Calculated properties

Stillinger-Weber (force field) run on Zn3Se2Te (No. 22) finished: average volume per atom = 25 A^3/atom
r2SCAN run on IrNi2 (I4/mmm) finished: average volume per atom = 12 A^3/atom
LDA run on ZrTiWTe6 (P312) finished: average volume per atom = 25 A^3/atom
optB88-vdW run on AtBr2Cl (No. 36) finished: average volume per atom = 34 A^3/atom
PET-OMat-S (machine-learned potential) run on NbFeNi2 (No. 139) finished: average volume per atom = 13 A^3/atom
HISS+SOC run on IrPdPtAgO6 (No. 146) finished: average volume per atom = 11 A^3/atom
PBEsol run on Sr4NiPd3Se8 (C2/m) finished: average volume per atom = 25 A^3/atom
HSE03 run on Sc3AgZn8 (No. 156) finished: average volume per atom = 17 A^3/atom
PET-OMat-S+D3(BJ) (machine-learned potential) run on ordered Al0.25In0.75Br3 (No. 5) finished: average volume per atom = 30 A^3/atom
PET-OMAD-S (machine-learned potential) run on LiCdBO3 (P-1) finished: average volume per atom = 11 A^3/atom; vs experimental value: volume 10.99 Å³/atom (diffraction)
r2SCAN run on RbVO3 (Pbcm) finished: average volume per atom = 17 A^3/atom; vs experimental value: volume 17.18 Å³/atom (diffraction)
r²SCAN+D3(BJ) run on Nb2MoS5Se (Cm) finished: average volume per atom = 19 A^3/atom